FeB-type YPt (Pnma): calculated and measured properties

Melting point. Calculations give 1915 K with DFT-PBEsol. Experiment gives 1595 °C, or 1868 K.

Formation energy. Calculations give -1.352 eV/atom with DFT-r2SCAN, -1.374 eV/atom with PET-OMATPES (a learned potential that was trained on r2SCAN), at its own relaxed structure and not DFT's, -1.227 eV/atom with PBE+D3, -1.26 eV/atom with revPBE, -1.179 eV/atom with revPBE+D3, -1.466 eV/atom with BLYP, -1.381 eV/atom with DFT-HSE06, -1.288 eV/atom with r2SCAN+rVV10, corrected for spin-orbit coupling, -1.261 eV/atom with MACE-MPA-0 (a learned potential that was trained on PBE), at its own relaxed structure and not DFT's, -1.265 eV/atom with DFT (LDA), -1.23 eV/atom with DFT-PBEsol, -1.333 eV/atom with LAK, -1.267 eV/atom with DFT-PBE and -1.358 eV/atom with HSEsol. In the lab it is -208 kJ/mol, or -1.078 eV/atom (formation enthalpy, powder, direct synthesis calorimetry at 1473 K).